Calculated properties

formula, space group, system, theory, volume [Å3/atom], expt.
SrSb3, C2/m, -, r2SCAN+D3(BJ), 33.3, -
SnGe, P-6m2, uniaxially strained by -1.5% along [0001], PET-OMat-S (machine-learned potential), 29.8, -
LiCu3TiSe4, P-43m, -, DFT (r2SCAN), 20.7, -
NbSi2C3, Imm2, -, DFT (r2SCAN), 11.6, -
MoWSe3Te, P3m1, -, r2SCAN+rVV10, 21.8, -
KAuSe2, P4/mbm, -, DFT-LDA, 25.3, volume = 27.16 Å³/atom (diffraction)
Y2ZrInN, P4/mmm, -, DFT (PBEsol), 20.2, -
Mg2CdZnS4, Amm2, -, DFT (r2SCAN), 22.5, -
Sc2Co3PtAg2, Fmmm, -, r2SCAN+rVV10, 14.9, -
platinum diantimonide, Fm-3m, -, DFT (PBEsol), 23.3, PtSb2 (Pa-3): volume = 22.28 Å³/atom (diffraction)
Sr3STe2, I4/mmm, -, hybrid DFT (HSE06), 34.3, -
Ga2AlNSb2, Imm2, -, mBEEF, 21.1, -